First-principles data

| crystal | space group | system | theory | remark | result | experiment |
|---|---|---|---|---|---|---|
| Mg3AuIn2 | P4/mmm | - | r²SCAN | - | formation energy -0.3 eV per atom | - |
| xenon tetrafluoride | I4/m, tetragonal | at a pressure of 4 GPa | PET-OMAD-S+D3(BJ) (machine-learned potential) | - | volume 13 Å³ per atom | - |
| Rh-Ir-Al compound Rh<sub>3</sub>IrAl<sub>4</sub> | P4/mmm, tetragonal | - | vdW-DF-C09 | - | density of states within about 0.2 eV of the Fermi level 0.308 states/eV per atom | - |
| Ag<sub>4</sub>In<sub>4</sub>S<sub>6</sub>TeSe | P1, triclinic | with the lattice vectors of Ag<sub>4</sub>Tl<sub>4</sub>S<sub>6</sub>TeSe | PBEsol | doubtful: the gap is so narrow that the bands may be crossed or inverted | calculated smallest direct gap 0.122 eV | - |
| Sc-Nb-Mn-Fe compound ScNbMnFe | P4<sub>2</sub>/mmc, tetragonal | (001) biaxial strain, ε<sub>∥</sub> = +4.5%, ε<sub>⊥</sub> = 0 | PBEsol+SOC | - | density of states within about 0.2 eV of the Fermi level 0.955 states/eV per atom; largest spin moment on one atom 0.712 μB; largest orbital moment on one atom, in size 0.023 μB | - |
| La-Ga compound LaGa<sub>2</sub> | P6/mmm, hexagonal | - | SG4 | - | calculated band gap 0.0 eV | band gap 0 eV (a metal, no gap) |
| C<sub>6</sub>H<sub>8</sub>B<sub>2</sub>O<sub>4</sub> | P-1, triclinic | - | N12-SX | - | electron effective mass 1.75 electron masses | - |
| B2 calcia | - | at a pressure of 6 GPa | MACE-MPA-0 (machine-learned potential) | - | volume 12 Å³ per atom | CaO (Fm-3m) at ambient pressure: volume 13.97 Å³/atom (293 K, diffraction) |
| V2GaC | P63/mmc | - | r²SCAN | - | density of states within about 0.2 eV of the Fermi level 0.564 states/eV per atom | - |
| Hg<sub>3</sub>STe<sub>2</sub> | Imm2, orthorhombic | - | r²SCAN | doubtful | mean distance to the nearest neighbour 2.666 Å; lattice constant b 13.56 Å | - |
| FePSe | Immm, orthorhombic | with the lattice vectors of TiPSe | HSE06 | - | magnetic moment 1.0 μB per atom | - |
| rhombohedral KDyTe2 | R-3m, No. 166 | - | PBEsol | - | density of states within about 0.2 eV of the Fermi level 1.670 states/eV per atom; mean Fermi velocity 0.544 10⁵ m/s; spin polarisation near the Fermi level -92.07 %; shear modulus (Hill average) 15.60 GPa; Young's modulus (Hill average) 39.55 GPa; elastic constant C11 50.41 GPa | - |
| RbCo3O6 | C2/m | - | PBEsol | - | shortest distance from O to its first shell of neighbours 1.865 Å; longest distance from O to its first shell of neighbours 1.870 Å | - |
| Eu-Au compound EuAu | Cmcm, orthorhombic | (001) biaxial strain, ε<sub>∥</sub> = +1.6%, ε<sub>⊥</sub> = 0 | r²SCAN | - | magnetic moment 3.6 μB per atom | - |
| Ta5Se4 | I4/m | - | PET-OMAD-S (machine-learned potential) | without LO-TO splitting | highest zone-center phonon 237 cm⁻¹ | - |
| Ba-Mg-Au compound BaMgAu | P-62m, hexagonal | - | PBEsol | doubtful: the cells may differ in a second way, such as a distortion that only some of them made, so their differences needn't come from the stated change | density of states within about 0.2 eV of the Fermi level 0.759 states/eV per atom | - |